Simulation summary

crystal  space group  case  experiment  method  remark  strong optical absorption onset E_onset at 10 μm⁻¹ [eV]  reflectance at 589 nm [%]  refractive index at 589 nm  optical extinction coefficient at a wavelength of 589 nm  refractive index at 193 nm  optical extinction coefficient at a wavelength of 193 nm
H8TiN2F6  P-3m1  at 3 GPa  -  rev-vdW-DF2  -  4.970  6.679  1.697  0.000  1.329  0.393
AlBiO3  C2/m  -  -  PBEsol  -  3.165  20.06  2.623  0.000  2.008  1.471
Ni2In-type SrF2  -  at 6 GPa  SrF2 (Fm-3m) at ambient pressure: refractive index 1.43 (single crystal, at 1064 nm)  B3LYP  -  9.895  4.461  1.536  0.000  1.614  0.000
Al6NP4As  P3m1, no. 156  at 2 GPa  -  M06-SX  -  4.167  23.12  2.852  0.037  2.236  3.079
NaGaTe2  P-4m2, no. 115  -  -  WC  -  2.255  27.95  3.206  0.332  1.419  2.127
AgGaSO  P1, no. 1  P1-type order, 55% pairs of dissimilar atoms  -  HSE06  doubtful: a label or description may not fit the structure that was computed  3.688  17.10  2.410  0.001  2.383  1.135
CuCNO  P63mc, no. 186  -  -  HSE06  -  4.884  10.10  1.932  0.000  1.712  0.951
akimotoite (MgSiO3)  -  biaxial ε∥ = -3%, (11-20) plane  unstrained MgSiO3 (clinoenstatite): refractive index 1.654 (at 589 nm, single value for biaxial crystal)  TASK  -  10.06  5.461  1.610  0.000  1.696  0.000
orthorhombic SiS2  -  ε_biax = -4.5% in the (010) plane, all other strains zero  -  HSE06+D3  -  5.154  12.57  2.098  0.000  2.830  0.336
ScAl4N5  Immm  -1.2% biaxial strain in the (001) plane  Al0.8Sc0.2N (wurtzite, P63mc): refractive index 2.124 (film, at 1550 nm, in the basal plane, prism coupling)  r²SCAN  -  4.450  17.73  2.454  0.000  2.668  0.717
Al2SiO5  Pnnm, no. 58  at 16 GPa  Al2SiO5 (andalusite, Pnnm) at ambient pressure: refractive index 1.639  evGW@r2SCAN  -  10.61  4.500  1.538  0.000  1.606  0.000
Ag2HgSiS4  Pmn21, no. 31  biaxial ε∥ = -3%, (001) plane  -  r²SCAN  -  2.435  25.31  2.995  0.279  2.152  1.597